Au₂CdCs₂P₂ (C2/m)
functional: r2SCANh
volume: 38.2 Å³ per atom

GaAlBi2 (P-4m2)
functional: r²SCAN
volume: 32.2 Å³ per atom

HOSc (F-43m)
functional: r²SCAN
volume: 9.8 Å³ per atom

BGaTi₂ (P6₃/mmc)
functional: GGA-PBEsol
volume: 14.4 Å³ per atom

CaCo₂H₁₂Mg₃ (P-4m2)
functional: r²SCAN
volume: 7.6 Å³ per atom

O₄ScW (C2/m)
functional: r²SCAN
volume: 11.5 Å³ per atom

GeIn₃O₆ (Ia-3)
functional: r²SCAN
volume: 12.5 Å³ per atom

Ba2Mn3GaGeAs3 (P1)
functional: r²SCAN
volume: 23.6 Å³ per atom

AsClNi₂O₄ (I4₁/amd)
functional: r²SCAN
volume: 13.3 Å³ per atom

CoCsPrS₃ (Cmcm)
functional: r2SCAN+rVV10
volume: 28.3 Å³ per atom

Cd₃In (R-3m)
functional: r2SCAN+rVV10
volume: 22.5 Å³ per atom

AgPbO2 (R-3m)
functional: r²SCAN
volume: 17.8 Å³ per atom

BeCu₂SnTe₄ (I-4)
functional: HSE06+D3
volume: 25.7 Å³ per atom

As₄Ga₄SZn (Cm)
functional: r²SCAN
volume: 22.2 Å³ per atom

Ca₂O₉ScSr₆ (P-31m)
functional: r²SCAN
volume: 15.4 Å³ per atom

O₈SeTe₃ (P-1)
functional: r2SCAN+D4
volume: 14.7 Å³ per atom
experiment: volume 14.64 Å³/atom (diffraction)

Pb2SnGeTe4 (Cm)
functional: HSE
volume: 32.5 Å³ per atom

Ni₈Pd (I4/mmm)
functional: r²SCAN
volume: 11.1 Å³ per atom

α-zirconium nitride chloride
functional: r²SCAN
volume: 20.6 Å³ per atom
experiment: ZrNCl (R-3m): volume 17.29 Å³/atom (diffraction)

B₂CHoPd₂ (I4/mmm)
functional: r²SCAN
volume: 12.6 Å³ per atom

MgS₄Zn₃ (P-43m)
functional: r²SCAN
volume: 20.3 Å³ per atom

CdCl₄Mg (R-3m)
functional: HSE06+D3
volume: 22.9 Å³ per atom

Pb3W2O9 (R-3c)
functional: r2SCANh
volume: 14.4 Å³ per atom

lanthanum borate (Cc)
functional: r²SCAN
volume: 13.8 Å³ per atom
experiment: LaBO3 (Pnma): volume 12.52 Å³/atom (diffraction)